Computed values

crystal	space group	case	functional	result	experiment
Na2TeF6	P-31m	P-31m-ordered, unlike-pair fraction 67%	HSE	photon energy at which the absorption coefficient reaches 10 μm⁻¹ 5.676 eV; reflectivity R(λ = 589 nm) 5.119 %; refractive index at 589 nm 1.585; extinction coefficient k at 589 nm 0.000; refractive index at 193 nm 1.714; extinction coefficient k at 193 nm 1.902	-
Ti4Co3IrSb4	P-43m	-	evGW0@r²SCAN	photon energy at which the absorption coefficient reaches 10 μm⁻¹ 2.462 eV; reflectivity R(λ = 589 nm) 44.14 %; refractive index at 589 nm 4.958; extinction coefficient k at 589 nm 0.045; refractive index at 193 nm 2.053; extinction coefficient k at 193 nm 2.470	-
GaB4N3P2	R3m	-	GGA-PBEsol	photon energy at which the absorption coefficient reaches 10 μm⁻¹ 3.924 eV; reflectivity R(λ = 589 nm) 23.85 %; refractive index at 589 nm 2.908; extinction coefficient k at 589 nm 0.053; refractive index at 193 nm 3.468; extinction coefficient k at 193 nm 1.754	-
cubic PbTiO3	-	-	HSE	photon energy at which the absorption coefficient reaches 10 μm⁻¹ 4.048 eV; reflectivity R(λ = 589 nm) 19.71 %; refractive index at 589 nm 2.597; extinction coefficient k at 589 nm 0.000; refractive index at 193 nm 2.601; extinction coefficient k at 193 nm 1.774	PbTiO3 (tetragonal, P4mm): refractive index = 2.75 (at 589 nm)
MnBeZn2S4	I-42m	-	r²SCAN	photon energy at which the absorption coefficient reaches 10 μm⁻¹ 3.983 eV; reflectivity R(λ = 589 nm) 18.18 %; refractive index at 589 nm 2.487; extinction coefficient k at 589 nm 0.000; refractive index at 193 nm 2.645; extinction coefficient k at 193 nm 1.489	-
Pb2HfSnO6	P4/mmm	-	r²SCAN	photon energy at which the absorption coefficient reaches 10 μm⁻¹ 3.953 eV; reflectivity R(λ = 589 nm) 18.34 %; refractive index at 589 nm 2.498; extinction coefficient k at 589 nm 0.000; refractive index at 193 nm 2.333; extinction coefficient k at 193 nm 1.605	-
KTlC2O6	R-3	-	HSE	photon energy at which the absorption coefficient reaches 10 μm⁻¹ 4.629 eV; reflectivity R(λ = 589 nm) 7.610 %; refractive index at 589 nm 1.762; extinction coefficient k at 589 nm 0.000; refractive index at 193 nm 1.654; extinction coefficient k at 193 nm 0.499	-
zinc blende MgTe	-	-1.5% uniaxial strain parallel to [111]	LDA	photon energy at which the absorption coefficient reaches 10 μm⁻¹ 3.444 eV; reflectivity R(λ = 589 nm) 22.07 %; refractive index at 589 nm 2.772; extinction coefficient k at 589 nm 0.000; refractive index at 193 nm 1.428; extinction coefficient k at 193 nm 2.534	-
Mg3SnSi2O8	C2/m	-	Hartree-Fock	photon energy at which the absorption coefficient reaches 10 μm⁻¹ 9.330 eV; reflectivity R(λ = 589 nm) 4.838 %; refractive index at 589 nm 1.564; extinction coefficient k at 589 nm 0.000; refractive index at 193 nm 1.655; extinction coefficient k at 193 nm 0.000	-
MoTe2	P-6m2	pressurized to 2 GPa	evGW0@PBEsol	photon energy at which the absorption coefficient reaches 10 μm⁻¹ 1.687 eV; reflectivity R(λ = 589 nm) 46.68 %; extinction coefficient k at 589 nm 1.473; refractive index at 193 nm 1.202; extinction coefficient k at 193 nm 2.042	MoTe2 (2H, P63/mmc) at ambient pressure: refractive index = 3.3 (at 1550 nm, along c, spectroscopic ellipsometry)
Mg3ZnS3Te	Pm	-	TASK	photon energy at which the absorption coefficient reaches 10 μm⁻¹ 4.878 eV; reflectivity R(λ = 589 nm) 11.70 %; refractive index at 589 nm 2.040; extinction coefficient k at 589 nm 0.000; refractive index at 193 nm 2.615; extinction coefficient k at 193 nm 0.874	-
Mg2SnO4	C2/m	-	r²SCAN	photon energy at which the absorption coefficient reaches 10 μm⁻¹ 4.632 eV; reflectivity R(λ = 589 nm) 8.988 %; refractive index at 589 nm 1.856; extinction coefficient k at 589 nm 0.000; refractive index at 193 nm 2.034; extinction coefficient k at 193 nm 0.401	-